DFT results

When HfSn₂SiO₈ [Pmmn] is calculated with r²SCAN, the V/N is 11.0 Å^3/atom. When Nb₃MoRu₂ [P4/mmm] is calculated with GGA-PBEsol, the V/N is 15.7 Å^3/atom. We ran SCAN on Fe4Pt3Ni [Pmmm] and found that its V/N is 12.9 Å^3/atom. In experiments on CB4Cl6O (R3m), the volume is 22.69 Å³/atom (292 K, diffraction). We ran optB88-vdW on CB4Cl6O [R3m] and found that its V/N is 20.5 Å^3/atom. We ran MACE-MPA-0 (machine-learned potential) on ZrCrIr6 [P4/mmm] and found that its V/N is 15.0 Å^3/atom. We ran MACE-MPA-0 (machine-learned potential) on BaZrN₂ [R3̄m] ((101̄0) plane strained biaxially by +0.8%) and found that its V/N is 16.3 Å^3/atom. When ordered AgAl₀.₅Ga₀.₅O₂ [R3̄m] is calculated with DFT-LDA, the V/N is 11.1 Å^3/atom. We ran SOGGA on AgCuAl₂S₄ [I4̄2m] and found that its V/N is 19.1 Å^3/atom. We ran r²SCAN on MnFeCo3Ni3 [Cccm] (-2% biaxial strain in the (001) plane) and found that its V/N is 11.0 Å^3/atom. When trinickel silicide (Ni₃Si) [Fm3̄m] is calculated with r²SCAN, the V/N is 10.5 Å^3/atom. When NiPt₅Zn₄ [P4/mmm] is calculated with r2SCAN+rVV10, the V/N is 13.8 Å^3/atom. We ran DFT-LDA on Co₂MnPd [P4/nmm] and found that its V/N is 11.3 Å^3/atom.